crystal & space group & case & experiment & functional & remark & result \\
\hline
InPS$_{3}$ & Immm & - & - & r2SCAN meta-GGA & - & theoretical density 3.229 g/cm³; mean nearest-neighbor separation 2.269 Å; a-axis lattice constant 7.023 Å; lattice parameter b 7.888 Å; c 8.985 Å; average distance from the In site to its 13 nearest neighbors 3.535 Å \\
Co$_{4}$Ni$_{5}$PtCu$_{2}$ & I4/mmm & - & - & PET-OMat-S (machine-learned potential) & - & bulk modulus B 183 GPa \\
YGa2AlN4 & Pmm2 & - & - & GGA-PBEsol & - & volume 12.5 Å³/atom \\
NaAg$_{2}$InCl$_{6}$ & R3 & under biaxial strain of -3% in the (0001) plane & - & GGA-PBEsol & - & calculated direct band gap 1.520 eV \\
ordered Ga$_{0.5}$Al$_{0.5}$N & R3m & -0.5% uniaxial deformation along [11-20] & Ga0.5Al0.5N (alloy, P63mc): electron mobility 74 cm²/(V s) (film, 4.4e+18 carriers per cm³, n-type, Si-In co-doped); Ga0.5Al0.5N (alloy, wurtzite, P63mc): hole mobility 2.7 cm²/(V s) (film, 2.2e+17 carriers per cm³, p-type, Mg-doped, on AlN/sapphire template) & PBEsol on HSE06 bands + SOC & - & μ$_{n}$ (⊥ stress, avg., 300 K) 1410 cm2/V·s; orientation-averaged mobility of holes at 300 K 76.26 cm2/V·s; hole mobility parallel to the applied stress at 300 K 145.6 cm2/V·s; 300 K mobility of holes averaged over directions perpendicular to the stress 41.57 cm2/V·s \\
VFeSb & P6$_{3}$/mmc & - & - & WC & doubtful & magnetization M 0.23 μB per atom \\
ZrNi$_{2}$Cu$_{3}$ & P6/mmm & - & - & SOGGA & - & formation energy -0.18 eV/atom \\
In$_{2}$Al$_{4}$P$_{5}$As & P3m1 & - & - & GGA-PBEsol & - & average electron effective mass 0.35 m0 \\
hexagonal LiZnSb & P6$_{3}$mc & - & - & r2SCAN meta-GGA & - & formation energy -0.46 eV/atom \\
Li$_{2}$CdGeSe$_{2}$Te$_{2}$ & Fmm2 & under biaxial strain of -1% in the (010) plane & - & r2SCAN meta-GGA & - & calculated direct band gap 0.927 eV \\
Mg$_{3}$Y$_{2}$Sc & P4/mmm & - & - & r2SCAN meta-GGA & - & c-axis resistivity scaling figure of merit (ρ$_{0λ}$) 14.85 10⁻¹⁶ Ω m² \\
Ti$_{2}$MoCu & P4/mmm & - & - & r2SCAN meta-GGA & - & c-axis resistivity scaling figure of merit (ρ$_{0λ}$) 9.189 10⁻¹⁶ Ω m² \\
LaZrCu$_{2}$Ga$_{2}$ & P-6m2 & - & - & GGA-PBEsol & - & electrical resistivity at 300 K 112.8 micro-ohm cm \\
LiNaMoO4 & I-4 & - & - & r2SCAN meta-GGA & - & minimum optical phonon frequency ω$_{min}$ at the Γ point (imaginary modes negative) 132.4 cm^-1; average high-frequency dielectric constant 2.501; directionally averaged long-wavelength refractive index 1.582; extraordinary minus ordinary refractive index 0.036 \\
GaZrCN & R3m & - & - & MACE-MPA-0 (machine-learned potential) & - & formation energy -0.39 eV/atom \\
monoclinic Ba$_{2}$BiSbO$_{6}$ & - & - & volume 15.54 Å³/atom (diffraction) & BLYP+D3 & - & volume 17.0 Å³/atom \\
CoRhPt$_{4}$Al$_{6}$ & I4/mmm & - & - & PET-OMat-S (machine-learned potential) & - & C$_{44}$ 76.17 GPa; ν (Hill average) 0.358; longitudinal wave velocity of the polycrystalline aggregate 4.470 km s⁻¹; shear sound speed (polycrystalline) 2.102 km s⁻¹; Debye characteristic temperature from elastic data 291.1 K \\
alpha-oxygen (O) & - & pressurized to 3 GPa & - & DFT-LDA & - & volume 12.2 Å³/atom \\
ordered RbHg$_{0.5}$Zn$_{0.5}$F$_{3}$ & Fm-3m & - & - & HSE06+BSE & - & BSE refractive index at 589 nm 1.666 \\
Rb$_{2}$SCl$_{4}$IBr & I4mm & - & - & HSE06 hybrid DFT & - & calculated electronic band gap 2.21 eV \\
NaCaScF$_{6}$ & P3 & - & - & DD-r2SCANH & - & calculated direct band gap 12.23 eV \\
BaMgLi$_{2}$V$_{2}$O$_{8}$ & P-3 & - & - & GGA-PBEsol & - & volume 12.0 Å³/atom \\
Ga$_{2}$AlB$_{3}$N$_{2}$P$_{4}$ & Cm & under biaxial strain of +0.75% in the (001) plane & - & GGA-PBEsol & without LO-TO splitting & maximum zone-center phonon frequency (no LO-TO splitting) 910 cm^-1 \\
Li3PO4 & I-42m & - & Li3PO4 (phase not stated): refractive index 1.55 (at 589 nm, least principal value) & HSE06+BSE & - & E$_{B}$ of the lowest-lying direct exciton 1.560 eV; lowest bright exciton energy 7.824 eV; BSE refractive index at 589 nm 1.644 \\
CsYSeTe & R3m & - & - & GGA-PBEsol & - & formation energy -1.57 eV/atom \\
Li₄OBrI & I4mm & - & - & SevenNet-l3i5 (machine-learned potential) & doubtful: it relaxed to a cell whose proportions differ from the given one's by over 8% & minimum optical phonon frequency ω$_{min}$ at the Γ point (imaginary modes negative) 60.76 cm^-1 \\
K4PdPtS4 & Cm & - & - & r2SCAN meta-GGA & - & frequency of the highest optical mode at Γ in the computed cell 351.5 cm^-1; alloy formation enthalpy from the Cmc21 parent compounds K$_{2}$PdS$_{2}$ and K$_{2}$PtS$_{2}$ 0.019 meV/atom \\
CsLiZnS2 & I-4m2 & - & - & ωB97X & - & calculated electronic band gap 8.42 eV \\
B3 BeSe & - & - & smallest direct gap 5.5 eV (zincblende, direct gap at zone centre) & DSH+SOC & - & calculated direct band gap 5.816 eV \\
B$_{2}$AsSb & R3m & under biaxial strain of +1.6% in the (0001) plane & - & PBEsol+D3 & - & total energy per atom referenced to zero strain 7.021 meV/atom; mean in-plane stress σ$_{∥}$ (positive = tensile) 4.611 GPa \\
Ga$_{4}$Al$_{3}$N$_{5}$As$_{2}$ & Cm & - & - & GGA-PBEsol & - & volume 13.4 Å³/atom \\
HIrS$_{2}$ & P3m1 & - & - & RPA@r2SCAN & - & formation energy -0.35 eV/atom \\